Simulation summary

Formula  Space group  Case  measured  Functional  Remark  Result
calcium manganese germanide (CaMn2Ge2)  I4/mmm  -  volume = 18.92 Å³/atom (diffraction)  LDA  -  average volume per atom 16.1 Å³ per atom
niobium vanadium oxide (NbVO5)  Cm  -3.6% biaxial strain in the (001) plane  -  PBEsol  -  electron band mass 1.67 m0
α-cesium lead triiodide  Pm-3m  -  -  SCAN  -  electron band mass 0.17 m0
HfTi3Si8  Amm2  -  -  PBE  -  ΔH_f -0.55 eV per atom
VReS2Se2  -  sheet, on the lattice of MoReS2Se2  -  rSCAN  doubtful  IP 5.96 eV
VOCl (vanadium(III) oxychloride)  -  freestanding sheet  -  PBEsol  -  workfunction 5.26 eV
Ir-Co-Cu-Al compound IrCoCuAl  F-43m  -  -  PBEsol  -  average volume per atom 12.2 Å³ per atom
tungsten molybdenum sulfide (WMoS4)  P-6m2  +1.5% biaxial strain in the (0001) plane  -  PBE+D3(BJ)  -  a-axis lattice constant 3.198 Å; c-axis lattice parameter 12.04 Å; ρ_calc 6.356 g/cm³; avg. NN distance r_NN 2.414 Å; shortest Mo–neighbor distance in the first coordination shell 2.410 Å; longest center-to-vertex distance in the Mo coordination polyhedron 2.410 Å